DFT results

According to PBEsol+U, RbNiO6I in P312 has a volume per atom of 15.2 A^3/atom.
At the DFT-r2SCAN level, Cd2GaLiSe4 in I-4 shows a volume per atom of 25.8 A^3/atom.
At the PET-OMat-S (machine-learned potential) level, MgNi2O4 in Cmcm shows a volume per atom of 9.3 A^3/atom.
According to mBEEF, BaMnO6SbSr in F-43m has a volume per atom of 12.9 A^3/atom.
At the DFT-r2SCAN level, F6SrW in R-3m shows a volume per atom of 13.6 A^3/atom.
At the HSE06+D3 level, C14H4S12 in P2_1 (-0.8% uniaxial strain along [100]) shows a volume per atom of 16.7 A^3/atom. Experimentally, unstrained C14H4S12 (P21) has a volume of 16.21 Å³/atom (210 K, diffraction).
According to DFT-r2SCAN, Hg2Mg5Se3Te4 in R3m has a volume per atom of 31.0 A^3/atom.
At the DFT-r2SCAN level, CdMgTe6Zn4 in Cm shows a volume per atom of 30.5 A^3/atom.